Simulation summary

Compound	Space group	System	measured	Theory	Volume [Å³/atom]
TaNbC	P3m1	-	-	DFT-PBEsol	14
Hf2Ni2GeSi3	Pm	-	-	LAK	16
InSbSeTe2	R3m	-	-	PBE+D3(BJ)	29
rocksalt silver(I) chloride	-	-	volume 21.33 Å³/atom (diffraction)	PBE+D3	21
potassium cobalt trifluoride	P4/mmm	-	KCoF3 (Pm-3m): volume 13.49 Å³/atom (diffraction)	DFT-PBEsol	13
BaNi2As2	I4/mmm	at a pressure of 20 GPa	-	TPSS	16
KNbSe3	R3m	-	-	DFT-PBE	28
ScYAl2O6	P-3m1	+1.6% equibiaxial strain in (11-20)	-	DFT-PBEsol	11
niobium monoarsenide	I41md	-	volume 17.39 Å³/atom (diffraction)	PET-MAD-S 1.6 (machine-learned potential)	18
TiCrP	P-62m	at 20 GPa	TiCrP (P-62m) at ambient pressure: volume 12.96 Å³/atom (diffraction)	DFT-PBEsol	11
Cs2CaV4O12	P4/mmm	-	-	DFT-PBEsol	17
ordered Cd0.5Zn0.5Se	P3m1	-	-	DFT-PBE	27